Simulation summary

According to r2SCAN, 2H-Au has a mass per unit volume of 18.56 g/cc, a cell parameter a of 2.901 Å, a unit-cell edge length c of 4.837 Å and an avg. NN distance at the Au site (12 neighbors) of 2.921 Å. As measured, Au (P63/mmc) has a = 2.9, c = 4.88 Å (diffraction). As measured, Au (fc cubic, Fm-3m) has a density of 19.3 g/cm³ (293 K). At the PBEsol level, GeMgNa2O4 (Pmm2) shows a mass per unit volume of 4.126 g/cc, an average nearest-neighbor distance of 2.023 Å, a cell parameter a of 2.920 Å, a unit cell dimension b of 4.220 Å, a unit-cell edge length c of 6.758 Å and an avg. NN distance at the Mg site (6 neighbors) of 2.095 Å. According to PBE, hexagonal delafossite CuO2Y has a mass per unit volume of 4.897 g/cc, an average nearest-neighbor distance of 1.949 Å, a cell parameter a of 3.552 Å, a unit-cell edge length c of 11.45 Å and an avg. NN distance at the Y site (6 neighbors) of 2.294 Å. Experimentally, it has a = 3.522, c = 11.42 Å (powder). At the PBE level, TaVC2 (P4/mmm) shows a mass per unit volume of 10.33 g/cc, an average nearest-neighbor distance of 2.169 Å, a cell parameter a of 3.079 Å, a unit-cell edge length c of 4.338 Å and an avg. NN distance at the V site (6 neighbors) of 2.175 Å. At the rVV10 level, GeV3C3Sn (P3m1) shows a mass per unit volume of 5.193 g/cc, an average nearest-neighbor distance of 2.083 Å, a cell parameter a of 3.210 Å, a unit-cell edge length c of 13.62 Å and an average first-shell bond length around the V site of 1.953 Å. At the PBE level, C2Cu3Ru3Sc2 (P4mm) shows a mass per unit volume of 7.591 g/cc, an average nearest-neighbor distance of 2.142 Å, a cell parameter a of 4.048 Å and a unit-cell edge length c of 8.112 Å. According to PBEsol, ordered Ge0.5Si0.5C (P3m1) has a mass per unit volume of 4.664 g/cc, an average nearest-neighbor distance of 1.914 Å, a cell parameter a of 3.151 Å, a unit-cell edge length c of 10.33 Å and an avg. NN distance at the Ge site (4 neighbors) of 1.954 Å. According to PBEsol, zinc-blende MoN has a mass per unit volume of 7.514 g/cc, an average nearest-neighbor distance of 1.991 Å, a cell parameter a of 4.598 Å and a min. NN distance for Mo of 1.991 Å. In experiments on MoN (hexagonal), the density is 9.18 g/cm³ (theoretical (full) density).